When ordered GeS0.5Se0.5Te (space group P3m1, #156) is calculated with vdW-DF-cx (remark: without LO-TO splitting), the maximum zone-center phonon frequency (no LO-TO splitting) is 312 1/cm.
We ran LDA on Li2HfBr6 (space group P-31m) (remark: without LO-TO splitting) and found that its maximum zone-center phonon frequency (no LO-TO splitting) is 292 1/cm.
When Ta2MoAu (space group Fm-3m, #225) is calculated with EAM (force field) (remark: without LO-TO splitting), the maximum zone-center phonon frequency (no LO-TO splitting) is 150 1/cm.
When ordered Cd0.25Hg0.25Zn0.5S (space group R3m, #160) is calculated with Stillinger-Weber (force field) (remark: without LO-TO splitting), the maximum zone-center phonon frequency (no LO-TO splitting) is 451 1/cm.
When ZrAuIn2 (space group P4/mmm, #123) is calculated with MACE-MPA-0 (machine-learned potential) (remark: without LO-TO splitting), the maximum zone-center phonon frequency (no LO-TO splitting) is 180 1/cm.
When InGaTe3 (space group Cmc21, #36) (+4.5% uniaxial deformation along [100]) is calculated with rVV10 (remark: without LO-TO splitting), the maximum zone-center phonon frequency (no LO-TO splitting) is 210 1/cm.
When ordered Mo0.75W0.25S3 (space group P1, #1) is calculated with PBEsol (remark: without LO-TO splitting), the maximum zone-center phonon frequency (no LO-TO splitting) is 555 1/cm.
We ran rVV10 on Sc2O2Se (space group P-3m1) (-2% uniaxial strain along [0001]) (remark: without LO-TO splitting) and found that its maximum zone-center phonon frequency (no LO-TO splitting) is 493 1/cm.
When CdSn4Te5 (space group I4/mmm, #139) is calculated with r2SCAN (remark: without LO-TO splitting), the maximum zone-center phonon frequency (no LO-TO splitting) is 123 1/cm.
We ran PBEsol on NaRhS2 (space group P-3m1, #164) (-1% uniaxial deformation along [11-20]) (remark: without LO-TO splitting) and found that its maximum zone-center phonon frequency (no LO-TO splitting) is 332 1/cm.
When HfAu4 (space group I4/m) (+1% uniaxial strain along [001]) is calculated with LDA (remark: without LO-TO splitting), the maximum zone-center phonon frequency (no LO-TO splitting) is 161 1/cm.
We ran PBEsol on ordered InAs0.5Sb0.5 (space group R-3m, #166) (remark: without LO-TO splitting) and found that its maximum zone-center phonon frequency (no LO-TO splitting) is 128 1/cm.
When Ru3Cu (space group Pmmm, #47) is calculated with r2SCAN (remark: without LO-TO splitting), the maximum zone-center phonon frequency (no LO-TO splitting) is 242 1/cm.
We ran r2SCAN on HgPb3Se3Te (space group R3m, #160) (remark: without LO-TO splitting) and found that its maximum zone-center phonon frequency (no LO-TO splitting) is 166 1/cm.
We ran HSE06 on Ru3RhSn8 (space group P422) (remark: without LO-TO splitting) and found that its maximum zone-center phonon frequency (no LO-TO splitting) is 243 1/cm.
We ran PET-OMAD-S (machine-learned potential) on Zn3AsI3 (space group Pm) (remark: without LO-TO splitting) and found that its maximum zone-center phonon frequency (no LO-TO splitting) is 286 1/cm.
When LaYS2 (space group R-3m, #166) is calculated with SevenNet-l3i5 (machine-learned potential) (remark: without LO-TO splitting), the maximum zone-center phonon frequency (no LO-TO splitting) is 277 1/cm.
When CdGePAs (space group I212121) is calculated with r2SCAN (remark: without LO-TO splitting), the maximum zone-center phonon frequency (no LO-TO splitting) is 355 1/cm.
When SrIrGe2 (space group R-3m, #166) ((0001) plane strained biaxially by +2.25%) is calculated with r2SCAN (remark: without LO-TO splitting), the maximum zone-center phonon frequency (no LO-TO splitting) is 180 1/cm.
We ran PBEsol on Ta3Nb2CN4 (space group P-6m2) (remark: without LO-TO splitting) and found that its maximum zone-center phonon frequency (no LO-TO splitting) is 683 1/cm.
We ran PBEsol on Rb3OI (space group Pm-3m) (remark: without LO-TO splitting) and found that its maximum zone-center phonon frequency (no LO-TO splitting) is 160 1/cm.
When CuZnHgBS4 (space group I-4, #82) is calculated with MACE-MPA-0 (machine-learned potential) (remark: without LO-TO splitting), the maximum zone-center phonon frequency (no LO-TO splitting) is 549 1/cm.
We ran r2SCAN on ordered Hg0.4Cd0.6S0.8Se0.2 (space group R3m, #160) (lattice fixed to that of Hg2Zn3S4Se) (remark: without LO-TO splitting) and found that its maximum zone-center phonon frequency (no LO-TO splitting) is 360 1/cm.
When GeBi2Se4 (space group R-3m) (at 1.5 GPa) is calculated with rVV10 (remark: without LO-TO splitting), the maximum zone-center phonon frequency (no LO-TO splitting) is 178 1/cm.
When Sc2ZnAl (space group P4/mmm) (+1% biaxial strain in the (110) plane) is calculated with r2SCAN (remark: without LO-TO splitting), the maximum zone-center phonon frequency (no LO-TO splitting) is 275 1/cm.
We ran r2SCAN on In2ZnZrN4 (space group Pm, #6) (remark: without LO-TO splitting) and found that its maximum zone-center phonon frequency (no LO-TO splitting) is 664 1/cm.
We ran r2SCAN on K4H2ClBr (space group P2/m) (remark: without LO-TO splitting) and found that its maximum zone-center phonon frequency (no LO-TO splitting) is 618 1/cm.
We ran MACE-MPA-0 (machine-learned potential) on Nb4B2SnTe (space group P-6m2, #187) (+2.4% uniaxial deformation along [11-20]) (remark: without LO-TO splitting) and found that its maximum zone-center phonon frequency (no LO-TO splitting) is 471 1/cm.
When KHF2 (space group R-3m, #166) is calculated with r2SCAN (remark: doubtful: two programs disagree under PBEsol; without LO-TO splitting), the maximum zone-center phonon frequency (no LO-TO splitting) is 1353 1/cm. When KHF2 (I4/mcm) is measured, the highest zone-centre phonon is 1450 cm⁻¹ (infrared absorption between 90 and 293 K).
We ran HSE06+D3(BJ) on Sr2SnI6 (space group C2/m, #12) ((001) plane strained biaxially by +1.5%) (remark: without LO-TO splitting) and found that its maximum zone-center phonon frequency (no LO-TO splitting) is 148 1/cm.
When TiWNi2Zn2 (space group P-3m1, #164) is calculated with SevenNet-0 (machine-learned potential) (remark: without LO-TO splitting), the maximum zone-center phonon frequency (no LO-TO splitting) is 220 1/cm.
We ran vdW-DF on SrIrZn (space group P-6m2, #187) (remark: without LO-TO splitting) and found that its maximum zone-center phonon frequency (no LO-TO splitting) is 214 1/cm.